{"compound": "La₂CoCuSb₄", "space_group": "#115", "method": "revPBE", "remark": "doubtful", "volume [A^3/atom]": 25.8}
{"compound": "lithium metasilicate (Li₂SiO₃)", "space_group": "#36", "system": "-3.6% equibiaxial strain in (001)", "method": "rigid-ion Morse (force field)", "volume [A^3/atom]": 9.6, "experimental value": "unstrained Li2SiO3 (Cmc21): volume 9.84 Å³/atom (diffraction)"}
{"compound": "CuSn", "space_group": "#191", "system": "+1.2% equibiaxial strain in (0001)", "method": "SevenNet-0 (machine-learned potential)", "volume [A^3/atom]": 19.7, "experimental value": "unstrained CuSn (P63/mmc): volume 19.33 Å³/atom (diffraction)"}
{"compound": "Cs₄Cl₃Br", "space_group": "#47", "method": "MACE-MPA-0 (machine-learned potential)", "volume [A^3/atom]": 38.3}